First-principles data

Compound; Symmetry; System; Theory; Volume [Å³/atom]; measured
CoTa2; I4/mcm; -1% (001) biaxial strain; EAM (force field); 15.6; unstrained CoTa2 (I4/mcm): volume = 15.49 Å³/atom (diffraction)